silicon(IV) oxide (I4/mmm), ε_biax = +0.5% in the (001) plane by PBE → mean atomic volume 18.2 A^3/atom [observed: unstrained SiO2 (P3221): volume = 12.57 Å³/atom (diffraction)]
PtLa₂SiO₆ (R3̄) by MACE-MPA-0 (machine-learned potential) → mean atomic volume 12.7 A^3/atom
MgZnO2 (P3m1), +1% biaxial strain in the (0001) plane by PBE → mean atomic volume 12.4 A^3/atom
strontium tin oxide (Imma) by PET-OMAD-S+D3(BJ) (machine-learned potential) → mean atomic volume 13.0 A^3/atom [observed: SrSnO3 (Pnma): volume = 13.07 Å³/atom (diffraction)]